Computed values

BaPtZnGe2 (I-4m2) | PBEsol (remark: without LO-TO splitting) | highest-frequency Γ mode without LO–TO splitting: 196 cm-1
ordered BaS0.25Se0.75 (P4/mmm) | HSE06 (remark: without LO-TO splitting) | highest-frequency Γ mode without LO–TO splitting: 195 cm-1
Sc2Si4O11 (P-1) | r2SCAN+D3(BJ) (remark: without LO-TO splitting) | highest-frequency Γ mode without LO–TO splitting: 1088 cm-1
Cd4SnGeO8 (C2/m), +1% biaxial strain parallel to (010) | MACE-MPA-0 (machine-learned potential) (remark: without LO-TO splitting) | highest-frequency Γ mode without LO–TO splitting: 588 cm-1
C4N6 (Cmce), at 6 GPa | r2SCAN+D3(BJ) (remark: without LO-TO splitting) | highest-frequency Γ mode without LO–TO splitting: 2378 cm-1
HfSn2S6 (R-3), at 1.5 GPa | r2SCAN+D3(BJ) (remark: without LO-TO splitting) | highest-frequency Γ mode without LO–TO splitting: 338 cm-1
LaIrGa3 (I4mm) | PBEsol (remark: without LO-TO splitting) | highest-frequency Γ mode without LO–TO splitting: 235 cm-1
In2Al3As2Sb3 (R3m), -4.5% biaxial strain parallel to (0001) | SevenNet-0 (machine-learned potential) (remark: without LO-TO splitting) | highest-frequency Γ mode without LO–TO splitting: 315 cm-1
ScGaCO (R-3m) | PBEsol (remark: without LO-TO splitting) | highest-frequency Γ mode without LO–TO splitting: 647 cm-1
ordered Sr0.75Ca0.25Br2 (I4/mmm) | PBEsol (remark: without LO-TO splitting) | highest-frequency Γ mode without LO–TO splitting: 155 cm-1
Pd3AgCu2 (P-3m1), +1.2% shear strain between [11-20] and [0001] | EAM (force field) (remark: without LO-TO splitting) | highest-frequency Γ mode without LO–TO splitting: 235 cm-1
LaCu2BiO2Se2 (P4mm), +1.5% biaxial strain in the (100) plane, other dimensions held | HSE06 (remark: without LO-TO splitting) | highest-frequency Γ mode without LO–TO splitting: 433 cm-1
InN | LDA (remark: without LO-TO splitting) | highest-frequency Γ mode without LO–TO splitting: 579 cm-1 [lab value: InN (F-43m): highest zone-centre phonon 457 cm⁻¹ (film, Raman scattering)]
Ag2ZrF6 (P-31m) | r2SCAN+D3(BJ)-ATM (remark: without LO-TO splitting) | highest-frequency Γ mode without LO–TO splitting: 587 cm-1
GaAl2PAs2 (Immm) | r2SCAN (remark: without LO-TO splitting) | highest-frequency Γ mode without LO–TO splitting: 278 cm-1
BaPtPb3 (I4mm) | PBEsol (remark: without LO-TO splitting) | highest-frequency Γ mode without LO–TO splitting: 140 cm-1
Zr2PtS6 (P-3m1), +2% uniaxial strain along [1-100] | r2SCAN+D3(BJ) (remark: without LO-TO splitting) | highest-frequency Γ mode without LO–TO splitting: 357 cm-1
Ta2Si (I4/mcm) | PBEsol (remark: without LO-TO splitting) | highest-frequency Γ mode without LO–TO splitting: 438 cm-1
Y4GaSi3 (Cm) | MACE-MPA-0 (machine-learned potential) (remark: without LO-TO splitting) | highest-frequency Γ mode without LO–TO splitting: 274 cm-1
Li3AsSe3S (Cm) | r2SCAN (remark: without LO-TO splitting) | highest-frequency Γ mode without LO–TO splitting: 400 cm-1
RbMgAs3O6 (R3) | PBEsol (remark: without LO-TO splitting) | highest-frequency Γ mode without LO–TO splitting: 844 cm-1
MgGe2O5 (Cmcm) | r2SCAN (remark: without LO-TO splitting) | highest-frequency Γ mode without LO–TO splitting: 867 cm-1
Ra2ZnTeO6 (Fm-3m) | LDA (remark: without LO-TO splitting) | highest-frequency Γ mode without LO–TO splitting: 655 cm-1
Rb2Pd3Se4 (Fmmm) | HSE06 (remark: without LO-TO splitting) | highest-frequency Γ mode without LO–TO splitting: 254 cm-1